Formula	Symmetry	Case	Theory	Remark	Result	experimental value
S₆SnTiZr	Cm	+1.6% biaxial strain in the (001) plane, other dimensions held	r2SCAN+D3(BJ)	-	average nearest-neighbour interatomic distance 2.481 Å; min. Sn–1NN distance 2.542 Å; longest Sn bond length in the first coordination shell 2.647 Å	-
Ba₂O₂Sb₂Te₃	C2/m	-	r2SCAN+D3(BJ)	doubtful	effective mass of electrons 0.26 m_e	-
BaC₂IrRh	I-4m2	-	DFT-PBEsol	-	cell volume per atom 15.7 Å^3/atom	-
Al₂Cu₄HfTi	P-6m2	-	BEEF-vdW	-	cell volume per atom 14.9 Å^3/atom	-
Al₂As₄BGa	Pm	-	PET-OMAD-S (machine-learned potential)	-	cell volume per atom 20.3 Å^3/atom	-
CdPbS₂	P4/mmm	-	DFT (r2SCAN)	-	DOS within ~0.4 eV of E_F 0.111 states/eV per atom; highest zone-center phonon frequency of the computed cell 178.8 cm-1; E_mix (ref. PbS and CdS, both Fm-3m) 83.31 meV atom⁻¹	-
Ga4AlSb3As2	Imm2	-	MACE-MPA-0 (machine-learned potential)	-	bulk elastic modulus 52 GPa	-
Be₃CdS₆Zn₂	P3m1	-	PET-OMat-S (machine-learned potential)	-	cell volume per atom 18.1 Å^3/atom	-
ordered Hf₀.₅Ti₀.₅B₂	P6/mmm	-	TM	-	DOS within ~0.2 eV of E_F 0.122 states/eV per atom	-
Bi₂OSe₂	Cmc2₁	-	DFT (r2SCAN)	-	lattice parameter a 4.018 Å; cell length b 15.82 Å; c 7.905 Å; ρ 7.823 g/cm3; average nearest-neighbour interatomic distance 2.479 Å; mean nearest-neighbour (NN) separation for bismuth 2.260 Å	-
ordered Sr₀.₅Ca₀.₅Ga	Amm2	-	hybrid DFT (HSE06)	-	calculated band gap 0.00 eV	-
BiRbTe₂	R-3m	-	DFT-PBEsol	doubtful	static k value 28.1	-
In₂Ni₂SbSn	P-4m2	-	DFT-PBEsol	-	DOS within ~0.2 eV of E_F 0.439 states/eV per atom; VRH shear modulus G 36.47 GPa; polycrystalline Young's modulus (Hill) 96.73 GPa; C11 135.4 GPa; C12 80.63 GPa; C13 62.55 GPa	-
CGe₃Si₆Sn₂	C2	-	DFT (r2SCAN)	-	cell volume per atom 20.7 Å^3/atom	-
L21 Au₂CeIn	-	-	DFT (LDA)	-	magnetic moment 0.08 μ_B/atom	-
GeOV₂	R3m	-	DFT-PBEsol	-	lowest Γ-point phonon frequency excluding acoustic modes (imaginary reported as negative) 80.74 cm-1	-
C₄SiTiV₂	P3m1	+1.5% uniaxial strain along [0001]	DFT (r2SCAN)	-	lattice parameter a 3.165 Å; c 10.69 Å; ρ 4.045 g/cm3; average nearest-neighbour interatomic distance 1.917 Å; min. V–1NN distance 1.861 Å; longest V bond length in the first coordination shell 2.054 Å	-
A15 iron	-	+2.4% biaxial strain in the (001) plane	DFT (r2SCAN)	-	cell volume per atom 12.4 Å^3/atom	unstrained Fe (Im-3m): volume = 11.84 Å³/atom (diffraction)
La2Zn2Al4SiGe	Amm2	-	PBEsol+SOC	-	DOS within ~0.2 eV of E_F 0.506 states/eV per atom	-
Ca₃GaZn₂	P4/mmm	+0.5% biaxial strain in the (100) plane	DFT (r2SCAN)	-	cell volume per atom 24.5 Å^3/atom	-
Ca2YN2	C2/m	-	hybrid DFT (HSE06)	-	calculated band gap 0.00 eV	-
HNZr	F-43m	-	hybrid DFT (HSE06)	-	calculated band gap 2.69 eV	-
Al₅W₃	Pmmm	-	DFT-PBEsol	-	DOS within ~0.2 eV of E_F 0.496 states/eV per atom	-
CdCo₃O₄	R-3m	-	PBEsol+SOC	not the ground state	magnetic moment 1.09 μ_B/atom	-